r²SCAN gives F₇MgRbZr (P2₁/m, No. 11) a ΔEf of -3.78 eV/atom.
r²SCAN+rVV10 gives PdPt2I6 (P-1) an atomic volume of 32.4 Å³ per atom.
r²SCAN predicts that Cs₂O₁₀ScTa₃ (Cm, No. 8) has an atomic volume of 16.4 Å³ per atom.
the learned potential PET-OMATPES gives BC₂Ca₂ (I4/mmm, No. 139) a ΔE_MLIP (lowest alternative structure found minus the crystal, each at its MLIP-relaxed geometry) of -12 meV/atom.
rev-vdW-DF2 predicts that scheelite-type potassium periodate has a net magnetization of 0.00 Bohr magnetons per atom.
r²SCAN+U predicts that Sr2CoRuO6 (Cmc21) has a largest atomic magnetic moment of 1.49 Bohr magnetons, a saturation magnetic polarisation Js of 0.00 T and a min(E_non-FM) − EFM of -11 meV per magnetic atom.
r²SCAN gives BeCu₄Sc (P6̄m2, No. 187) an atomic volume of 13.1 Å³ per atom.
r²SCAN gives CuF₆Na₂ (P4₂/mnm, No. 136) a ΔEf of -2.10 eV/atom.
r²SCAN+rVV10 predicts that Cl₄Cu (P2₁/c, No. 14) (remark: the magnetic order is undecided) has a largest atomic magnetic moment of 0.56 Bohr magnetons, a saturation magnetic polarisation Js of 0.10 T and a min(E_non-FM) − EFM of 0.2 meV per magnetic atom.
r²SCAN+rVV10 gives Tl4SnSe3S (Cc) a ΔEf of -0.48 eV/atom.
When CoF4Li (P21/c) is measured, the ordered moment is 3.62 μB (for Co, 2 K, neutron powder diffraction). r²SCAN+U gives CoF₄Li (Pnc2, No. 30) a largest atomic magnetic moment of 3.08 Bohr magnetons, a saturation magnetic polarisation Js of 0.00 T and a min(E_non-FM) − EFM of -48 meV per magnetic atom.
r²SCAN+U gives CdCoO₃ (P1̄, No. 2) a largest atomic magnetic moment of 0.97 Bohr magnetons and a saturation magnetic polarisation Js of 0.00 T.
PBE predicts that H₂V₂Zr (I4̄, No. 82) has an atomic volume of 11.0 Å³ per atom.
r²SCAN+rVV10 gives F₄RbSc (Cmcm, No. 63) a ΔEf of -3.91 eV/atom.
r²SCAN predicts that AsIr₂SiSr (P4/nmm, No. 129) has a net magnetization of 0.00 Bohr magnetons per atom.
r²SCAN gives tantalum dioxyfluoride (P3₁21, No. 152) an electronic contribution to the dielectric constant from r2SCAN of 3.72.
r²SCAN gives BiLi₃S₃ (R3c, No. 161) a net magnetization of 0.00 Bohr magnetons per atom.
PBE0 predicts that LaO₆Ra₂Re (Fm3̄m, No. 225) has an atomic volume of 16.3 Å³ per atom.
r²SCAN+U gives Co₂Cs₃O₅ (P1, No. 1) an atomic volume of 19.9 Å³ per atom.
HSE06+D3 gives CrCs₂P₂ (P1̄, No. 2) a largest atomic magnetic moment of 2.66 Bohr magnetons, a saturation magnetic polarisation Js of 0.15 T and a min(E_non-FM) − EFM of 8 meV per magnetic atom.
HSEsol gives Ba₂Se₄Si (Pnma, No. 62) a ΔEf of -1.64 eV/atom.
r²SCAN predicts that As₃Au₂La₃Pt (P3m1, No. 156) has an atomic volume of 26.2 Å³ per atom.
r²SCAN predicts that Fe3GaN4 (I-42m) has a largest atomic magnetic moment of 3.27 Bohr magnetons and a saturation magnetic polarisation Js of 0.00 T.
vdW-DF3-opt2 gives CaGa2S4 (I-4) a ΔEf of -1.14 eV/atom.